orthorhombic Fe5Co8C4 (Cmmm) by PBE => atomic volume 9.7 Å3/atom
rhombohedral Re2Co4TlGa (R-3m) by PET-OMat-S (machine-learned potential) (remark: not the ground state) => elastic tensor component C44 48.10 GPa
ottemannite Sn2S3, +2.25% shear deformation between [010] and [001] by PBE => hole effective mass (harmonic mean over directions) 0.704 m0
orthorhombic Al4B4N7Sb (Pmm2) by LDA => DOS within ~0.4 eV of EF 0.060 states/eV per atom
bismoclite (BiOCl), uniaxially strained by +3% along [110] by MACE-MPA-0+D3(BJ) (machine-learned potential) => atomic volume 18.7 Å3/atom [lab value: unstrained BiOCl (P4/nmm): volume 18.49 Å³/atom (293 K, diffraction)]
anatase TiO2 (I41/amd), +2% biaxial strain in the (001) plane by PBEsol => strain energy Es 7.941 meV/atom, avg. in-plane stress (+ = tension) 5.871 GPa
orthorhombic Zr2Nb3CN4 (Immm), -2% (001) biaxial strain by PBE => unit-cell edge length a 3.126 Å, unit cell dimension b 4.390 Å, unit cell dimension c 16.37 Å, density ρ 7.822 g/cm^3, ⟨dNN⟩ 2.196 Å, shortest Zr nearest-neighbour distance 2.196 Å
monoclinic HfSe2 (P21/c), +1% (100) biaxial strain by r²SCAN (remark: doubtful) => static dielectric constant ε0 22.6 [lab value: unstrained HfSe2 (CdI2 type, P-3m1): static permittivity 38.2 (in the basal plane, 298 K, infrared reflectance)]
bayerite H3AlO3 (P21/c), -2% (100) biaxial strain by PBE+D3 => hole effective mass (harmonic mean over directions) 1.401 m0
TaWSe4, ultrathin sheet, +1% in-plane uniaxial strain perpendicular to the shortest lattice vector by PBE => unit-cell edge length a 3.398 Å, unit cell dimension b 5.962 Å, ⟨dNN⟩ 2.572 Å, height difference Δz between the highest and lowest atoms 3.374 Å, shortest Ta nearest-neighbour distance 2.589 Å, maximum first-shell Ta–neighbour separation r_max 2.619 Å
SbSI (Pnma), +1.5% shear strain between [010] and [100] by HSE06@PBE => calculated energy gap 2.18 eV [lab value: unstrained SbSI (Pnma): band gap 1.88 eV]
beta-Ga2O3 by PBEsol => atomic volume 10.6 Å3/atom [lab value: volume 10.44 Å³/atom (273 K, diffraction)]
kyanite (Al2SiO5) (P-1) by rigid-ion Morse (force field) => atomic volume 9.1 Å3/atom [lab value: volume 9.19 Å³/atom (diffraction)]
cubic Si3C5 (P-43m) by PBE => formation energy 0.14 eV per atom
rhombohedral LaSbAl2O6 (R32), at the lattice parameters of LaSbFe2O6 by PBEsol => ⟨dNN⟩ 2.020 Å, mean bond length between the Al site and its 6 nearest neighbours 1.933 Å
trigonal NbW2MoSe8 (P3m1), under biaxial strain of -3.6% in the (0001) plane, other dimensions fixed by PBE+D3(BJ) (remark: doubtful) => DOS within ~0.4 eV of EF 0.257 states/eV per atom
CrB-type CuZr, uniaxially strained by +2% along [001] by PBE => DOS within ~0.2 eV of EF 0.968 states/eV per atom, average vF 2.332 10⁵ m/s
rhombohedral La2PbHfO6 (R-3), 3 GPa by HSE06@PBE => calculated energy gap 3.33 eV
monoclinic LiGaW2O8 (P2/c) by PBEsol => calculated energy gap 3.17 eV
cubic Ba2HfRuO6 (Fm-3m), uniaxially strained by +0.75% along [001] by r²SCAN => magnetic moment per atom 0.20 μB/atom
HfZrNbSe6, ultrathin sheet, under an in-plane biaxial strain of +1.5% by PBE => E_vac − EF 5.13 eV
monoclinic Pb3Si2C3 (Pm) by PBE+SOC => calculated energy gap 0.00 eV
tetragonal BeO (P42/mnm), +1% (001) biaxial strain by GW (G0W0@PBE) => calculated direct band gap 9.819 eV [lab value: unstrained BeO (P63mc): band gap 10.6 eV]
orthorhombic CdCuZnTe3 (Imm2), uniaxially strained by +1% along [010] by PET-MAD-S 1.6 (machine-learned potential) => atomic volume 29.4 Å3/atom